First-principles data

crystal	symmetry	case	measured	method	volume [Å³ per atom]
FeTa3N6	Pcca	-	-	r2SCAN	11.4
Fe3GeTe2	P63/mmc	-	-	r²SCAN+rVV10	19.4
Al2MgSe4	Pnma, No. 62	-	-	r²SCAN+rVV10	22.3
C14 Be2Fe	-	-	volume 8.84 Å³/atom (diffraction)	r2SCAN	8.6
Al3AuMg	Cmcm, No. 63	-	-	r2SCAN	17.8
BeCd2Te3	P6_1, No. 169	-	-	r²SCAN+rVV10	29.9
ordered Sc0.2Ga0.8N	Pmn2_1, No. 31	-	-	r2SCAN	11.5
MoLu2N4	Fd-3m, No. 227	spin-restricted	-	r2SCAN	13.3
V2Ti6MgLi3N12	P-1, No. 2	-	-	r2SCAN	9.1
AuV2Ge	P-1, No. 2	-	-	r2SCAN	14.9
MgSe	P4_2/mnm, No. 136	-	-	r2SCAN	27.4
In2MgS4	Fd-3m, No. 227	-	volume 21.80 Å³/atom (diffraction)	r2SCAN	22.5
GaNiTe2	P3m1, No. 156	-	-	r²SCAN+rVV10	24.3
CoLaSi2	R-3m, No. 166	-	-	r2SCAN	17.9
SrCaMoO5	P21/c	-	-	r2SCAN	16.1
LaMg2MnGaP4	Cm	-	-	r²SCAN+rVV10	22.2
Al4LaSi3	P-3m1, No. 164	-	-	r2SCAN	22.2
Ca3Zr4As3	C2/m	-	-	r2SCAN	23.5
NiCuCaTe3	P2_1/m, No. 11	-	-	r2SCAN	25.1
TiFeBa3N4	P2_1/m, No. 11	-	-	r2SCAN	20.2
OsMg2TlO6	C2, No. 5	-	-	PBE0	11.9
VBiO4	P2_1/c, No. 14	-	VBiO4 (Pbcn): volume 13.46 Å³/atom (diffraction)	r2SCAN	12.8
IrNiMoSi2	P2_1/m, No. 11	-	-	r2SCAN	13.2
SrHf2H6	P4/nmm	-	-	r2SCAN	10.3